First-principles data

1. Ru-Cu-Co compound RuCuCo (P3m1): PET-OMat-S (machine-learned potential) formation energy from the elements 0.19 eV per atom
2. C14H12N2Se4 (P-1), at 2 GPa: r2SCAN+D3(BJ) mean atomic volume 10.6 A^3/atom
3. InB6Sb7 (R3): SCAN+rVV10 (remark: doubtful: it includes the strain energy of another functional's geometry) formation energy from the elements 0.41 eV per atom
4. Hf4TeSe3 (C2), under biaxial strain of -1.6% in the (010) plane: PET-OMAD-S (machine-learned potential) mean atomic volume 19.6 A^3/atom
5. Mg4SeSTe2 (Aem2): DFT-PBEsol mean atomic volume 28.4 A^3/atom
6. CsAgC2 (P42/mmc): DFT (r2SCAN) formation energy from the elements 0.25 eV per atom
7. sodium mercury lanthanum phosphide (NaHg2LaP2) (P-3m1): PET-OMAD-S (machine-learned potential) (remark: doubtful: it relaxed to a cell whose proportions differ from the given one's by over 8%) C11 68.08 GPa, C12 98.50 GPa, C13 26.06 GPa, C33 25.84 GPa, C44 26.76 GPa
8. ZrNbI6 (P-31m), on the lattice of ZrVI6: mTASK (remark: doubtful: a missing or small moment may come from starting with too little spin, or none) calculated band gap 0.00 eV
9. Zr-Ga compound Zr3Ga (Pm-3m): revTPSS formation energy from the elements -0.39 eV per atom
10. potassium vanadium selenide (KVSe2) (P63/mmc): WC calculated band gap 0.32 eV
11. nickel oxide (Ni3O) (P6322), keeping the Ni3N lattice: PBEsol+DMFT calculated band gap 0.00 eV
12. niobium bismuth oxide (Nb2BiO6) (C2/m): DFT-PBEsol density of states within about 0.2 eV of the Fermi energy 0.436 states/eV per atom, Voigt–Reuss–Hill shear modulus 38.69 GPa, Young's modulus E in the Hill approximation 104.9 GPa, Poisson's ratio (Hill) 0.355, longitudinal sound speed in the polycrystalline material 5.184 km s⁻¹, vt (polycrystal) 2.458 km s⁻¹
13. Pt-Ni compound Pt7Ni4 (P-1): PET-OMat-S (machine-learned potential) bulk modulus B0 219 GPa
14. La-Hg-Ag compound La8Hg2Ag (C2/m): DFT (r2SCAN) formation energy from the elements -0.28 eV per atom
15. Li5PSe (P4/mmm): hybrid DFT (HSE06) formation energy from the elements -0.99 eV per atom
16. δ-WC, under biaxial strain of +1.5% in the (11-20) plane: MS-PBEl mean atomic volume 10.6 A^3/atom; vs lab value: unstrained WC (P-6m2): volume = 10.38 Å³/atom (diffraction)